Calculated properties

formula, symmetry, case, functional, remark, result, lab value
Li2GeSSe2, Cmc2_1, -, PET-OMat-S (machine-learned potential), -, cell volume per atom 23 Å3/atom, -
GaLuZnSe2STe, P1, -, PET-MAD-S 1.6 (machine-learned potential), -, arithmetic mean of the Voigt and Reuss shear moduli 13.16 GPa; E_Hill 34.69 GPa; polycrystalline Poisson's ratio ν (Hill average) 0.318; longitudinal wave speed c_L in a polycrystal 2.994 km s⁻¹; transverse elastic wave velocity in the polycrystal 1.547 km s⁻¹; elastic-constant Debye temperature T_D 171.7 K, -
Ga2SeTe2, Cc, -, DFT (LDA), -, effective mass of electrons 0.14 mₑ, -
Al4Ga2P5As, P3m1, -, r2SCAN+D3(BJ), -, static dielectric constant ε_0 10, -
Cu2HfSc, I4/mmm, -, LAK, -, electronic density of states near the Fermi level (within about 0.2 eV) 0.744 states/eV per atom; Fermi velocity averaged over the Fermi surface 3.806 10⁵ m/s, -
CdBaO2, R-3m, -, DFT (PBEsol), without LO-TO splitting, highest-frequency Γ mode without LO–TO splitting 408 cm⁻¹, -
In4GaAl3P8, P-4m2, -, M08-HX, -, calculated energy gap 4.0 eV, -
CuInS2, R3m, -, PET-OMat-S+D3(BJ) (machine-learned potential), -, formation energy per atom -0.5 eV per atom, "CuInS2 (I-42d): formation enthalpy = -222 kJ/mol (give or take 0.034, from 902 to 1,110 K, by Knudsen-cell mass spectrometry)"
IrMo2Nb, Ama2, -, DFT (PBEsol), -, minimum optical phonon frequency ω_min at the Γ point (imaginary modes negative) 71.23 cm⁻¹, -
wurtzite AlAs, P6_3mc, external pressure of 4 GPa, GAM, -, calculated energy gap 1.9 eV, AlAs (F-43m) at ambient pressure: band gap = 2.16 eV
CdNa2SiSe4, I-42m, -, DFT (PBEsol), -, hole conductivity effective mass (directional harmonic mean) 0.872 mₑ; arithmetic mean of the Voigt and Reuss shear moduli 12.44 GPa; E_Hill 32.79 GPa; elastic constant C11 40.06 GPa; elastic constant C12 25.30 GPa, -
K4IBrCl2F4, Amm2, "(001) biaxial strain, ε = -3%", PET-OMAD-S (machine-learned potential), -, strain energy 4.361 meV/atom; direction-averaged in-plane stress σ_ip (positive for tension) -0.859 GPa, -